The (010) surface of Ba2LaTaO6 (C2/m) (9.2 Å film) was studied in HSE06@PBE, where its theoretical band gap equals 3.63 eV.
The (1 1 0) surface of CsCl-type IrGa (Pm3̄m) (8.7 Å film) was studied in HSEsol, where its theoretical band gap equals 0.00 eV.
Within HSEsol, InGa₂Al₂Sb₅ (R3m) is found to have a theoretical band gap of 0.59 eV.
The (0 1 0) surface of BaAg₂SnSe₄ (I222) (11.6 Å film) was studied in HSE06@PBE, where its theoretical band gap equals 1.90 eV. In the lab, bulk BaAg2SnSe4 (orthorhombic, I222) shows a band gap of 1.42 eV.
The (0 1 0) surface of TiVO₄ (Cmmm) (6.6 Å film) was studied in vdW-DF2, where its theoretical band gap equals 0.17 eV.
The (112̄0) surface of α-LiAlO₂ (R3̄m) (5.6 Å film) was studied in GGA-PBEsol, where its theoretical band gap equals 3.48 eV.
Within HSE06@PBE, a freestanding sheet of Janus SnSSe (5 layers) is found to have a theoretical band gap of 0.86 eV. Measurements on SnSSe (alloy, P-3m1) find a band gap of 1.59 eV (nanostructure, diffuse reflectance).
In₂Ga₂SSe₃ (P3m1) was studied in revPBE+D3(BJ), where its theoretical band gap equals 0.52 eV.
A freestanding sheet of ordered In₀.₅Ga₀.₅Se (R3m) (1 layer) was studied in HSE, where its theoretical band gap equals 2.51 eV.
Within GGA-PBEsol, the (1 1 0) surface of CeHfN₂ (P4/mmm) (4.8 Å film) is found to have a theoretical band gap of 0.00 eV.
Within GGA-PBEsol, a slab cut parallel to the (100) plane of Y₃Au₂ (about 8 Å thick, with Ag for the outermost Au) is found to have a theoretical band gap of 0.00 eV.
The (0 0 1) surface of MgCuAs (P4/nmm) (6.3 Å film) was studied in GGA-PBE, where its theoretical band gap equals 0.00 eV.
Ag3In2BiO6 (C2/m) was studied in PBEsol0, where its theoretical band gap equals 3.65 eV.
bct C (I4/mmm) was studied in SCC-DFTB+LJ (tight binding), where its theoretical band gap equals 6.50 eV. Measurements on C (diamond) find a band gap of 5.47 eV (near room temperature).
Within HSE06@PBE, the (1 1 0) surface of tetragonal LiBO₂ (4.5 Å film) is found to have a theoretical band gap of 6.66 eV. In experiments on bulk LiBO2 (P21/c), the optical gap is 7.56 eV (vacuum-UV transmission cutoff).
The (1 0 0) surface of stishovite (SiO₂) (P4₂/mnm) (6.4 Å film) was studied in RPBE, where its theoretical band gap equals 4.65 eV. Experimentally, bulk SiO2 (P42/mnm) has an optical gap of 8.75 eV (single crystal, 290 K, optical absorption threshold).
The (010) surface of PdAuSn8 (C222) (17.7 Å film) was studied in GGA-PBE, where its theoretical band gap equals 0.00 eV.
Within BLYP, the (101̄1) surface of corundum-type Ti₂O₃ (R3̄c) (6.3 Å film) is found to have a theoretical band gap of 0.00 eV. Measurements on bulk Ti2O3 (α, R-3c) find a band gap of 0.1 eV (approximate value).
Within HSE06@PBE, Cs₄TlIn₃I₈ (P3̄m1) is found to have a theoretical band gap of 3.06 eV.
The (11-20) surface of Cd5S4Se (R3m) (8.3 Å film) was studied in r²SCAN, where its theoretical band gap equals 2.02 eV.
Rb₄HCl₃ (P4/mmm) was studied in HSE06@PBE, where its theoretical band gap equals 4.28 eV.
Within GW (G₀W₀@PBE), ordered Hf₀.₂₅Zr₀.₇₅O₂ (C2/m) is found to have a theoretical band gap of 5.24 eV.
Within DFT-LDA, modderite (CoAs) is found to have a theoretical band gap of 0.00 eV. In experiments on CoAs (Pnma), the band gap is 0 eV (metallic, no gap).
ZrSeTe (R3m) was studied in LDA+SOC, where its theoretical band gap equals 0.00 eV.
The (1 0 0) surface of Sc₃In₂GaN₆ (C2/m) (9.7 Å film) was studied in r²SCAN, where its theoretical band gap equals 0.19 eV.
Within GGA-PBEsol, the (112̄0) surface of Ga₂NP (P3m1) (7.1 Å film) is found to have a theoretical band gap of 1.06 eV.
The (112̄0) surface of NaBeAs (P6₃/mmc) (9.6 Å film) was studied in HSEsol, where its theoretical band gap equals 2.13 eV.
Within HSE, the (112̄0) surface of HgCd₂S₂Se (P3m1) (6.3 Å film) is found to have a theoretical band gap of 2.28 eV.
Cd4Se3Te (Amm2) was studied in GGA-PBE, where its theoretical band gap equals 0.24 eV.
Within HSE, the (0 0 1) surface of NaSi₂ (P4₁32) (6.4 Å film) is found to have a theoretical band gap of 0.59 eV.
Within GGA-PBEsol, ordered Na₀.₇₅Li₁.₂₅O (P4̄3m) is found to have a theoretical band gap of 3.39 eV.
Within HSE06@PBE, the (1 0 0) surface of Cd₃STe₂ (I4̄m2) (6.8 Å film) is found to have a theoretical band gap of 1.86 eV.